Calculated properties

Within PBE, MnYO3 (space group R-3c) is found to have a density ρ of 5.601 g/cm3, a mean nearest-neighbor separation of 2.040 Å, an a of 5.504 Å, a lattice parameter c of 13.01 Å and an average Y-site bond length (3 nearest neighbors) of 2.227 Å. Measurements on MnYO3 (hexagonal, P63cm) find a density of 5.14 g/cm³ (single crystal).

Zr5PbBa4O15 (space group P4/mmm) was studied in r2SCAN, where its density ρ equals 6.524 g/cm3, its mean nearest-neighbor separation equals 2.269 Å, its a equals 4.198 Å, its lattice parameter c equals 20.98 Å and its average Zr-site bond length (6 nearest neighbors) equals 2.099 Å.

Within PBE, V3TiO8 (space group Cmmm) is found to have a density ρ of 4.490 g/cm3 and a mean nearest-neighbor separation of 1.920 Å.

WHfS5 (space group I4mm) was studied in PBE, where its density ρ equals 3.544 g/cm3, its mean nearest-neighbor separation equals 2.295 Å, its a equals 6.508 Å, its lattice parameter c equals 11.56 Å and its average S-site bond length (2 nearest neighbors) equals 2.361 Å.

BiLi3Te4 (space group I-42m) was studied in PBE, where its density ρ equals 4.601 g/cm3, its mean nearest-neighbor separation equals 2.755 Å, its a equals 6.583 Å, its lattice parameter c equals 12.33 Å and its average Bi-site bond length (4 nearest neighbors) equals 2.888 Å.

Within PBEsol, NbLi3S4 (space group P-43m) ((001) biaxial strain, ε = +1.5%) is found to have a density ρ of 1.798 g/cm3, a mean nearest-neighbor separation of 2.365 Å, a minimum first-shell distance around S of 2.266 Å, a distance from S to its farthest first-shell neighbor of 2.538 Å and a strain along the (001) plane normal of -0.132 %. When unstrained NbLi3S4 (rock salt) is measured, the density is 2.92 g/cm³ (powder, mechanochemically prepared, may contain amorphous phase, gas pycnometry).

Within PBEsol, WV7N8 (space group P-3m1) is found to have a density ρ of 7.841 g/cm3, a mean nearest-neighbor separation of 2.055 Å, an a of 5.470 Å, a lattice parameter c of 5.332 Å and an average V-site bond length (6 nearest neighbors) of 2.062 Å.

Within PBEsol, SiWO5 (space group Pm) is found to have a density ρ of 5.132 g/cm3, a mean nearest-neighbor separation of 1.737 Å, an a of 4.982 Å, a cell length b of 3.254 Å, a lattice parameter c of 6.314 Å and a lattice parameter β (conventional cell) of 112.7 °.

Zn2CdCuO4 (space group Amm2) was studied in PBE, where its density ρ equals 5.496 g/cm3, its mean nearest-neighbor separation equals 1.996 Å, its a equals 3.314 Å, its cell length b equals 8.036 Å, its lattice parameter c equals 8.410 Å and its average Cu-site bond length (4 nearest neighbors) equals 2.032 Å.

Within PBE+D3(BJ), BiSbSe3 (space group P21/m) is found to have a density ρ of 6.897 g/cm3, a mean nearest-neighbor separation of 2.820 Å, an a of 7.085 Å, a cell length b of 4.083 Å, a lattice parameter c of 9.734 Å and a lattice parameter β (conventional cell) of 103.9 °.

Within PBEsol, Sn4AgFe6 (space group R-3m) is found to have a density ρ of 9.038 g/cm3, a mean nearest-neighbor separation of 2.543 Å, an a of 5.321 Å, a lattice parameter c of 20.63 Å and an average Ag-site bond length (2 nearest neighbors) of 2.612 Å.

γ-Ge3N4 (space group Fd-3m) was studied in PBE, where its density ρ equals 6.337 g/cm3, its mean nearest-neighbor separation equals 1.945 Å, its a equals 8.312 Å and its min. NN distance for Ge equals 1.918 Å. Experiment gives Ge3N4 (Fd-3m) a density of 6.57 g/cm³ (γ, spinel) and a = 8.213 Å (powder, X-ray diffraction).

Within PBEsol, AlFeLa2O6 (space group I4/m) is found to have a density ρ of 7.035 g/cm3, a mean nearest-neighbor separation of 2.013 Å, an a of 5.321 Å, a lattice parameter c of 7.614 Å and an average Fe-site bond length (6 nearest neighbors) of 1.913 Å.

Within PBEsol, AgZn2Sr (space group P4/mmm) is found to have a density ρ of 6.532 g/cm3, a mean nearest-neighbor separation of 2.827 Å, an a of 3.436 Å, a lattice parameter c of 7.024 Å and an average Zn-site bond length (13 nearest neighbors) of 3.118 Å.

Within r2SCAN+rVV10, SnSi2C3 (space group P3m1) is found to have a density ρ of 4.634 g/cm3, a mean nearest-neighbor separation of 1.873 Å, an a of 2.879 Å, a lattice parameter c of 10.53 Å and a d_avg (Sn site to first-shell neighbours) of 2.322 Å.

wurtzite AlN (space group P63mc) was studied in PBEsol, where its density ρ equals 3.253 g/cm3, its mean nearest-neighbor separation equals 1.891 Å, its a equals 3.114 Å, its lattice parameter c equals 4.984 Å and its min. NN distance for Al equals 1.891 Å. In experiments on it, the density is 3.26 g/cm³ (2H) and a = 3.111, c = 4.979 Å (wurtzite).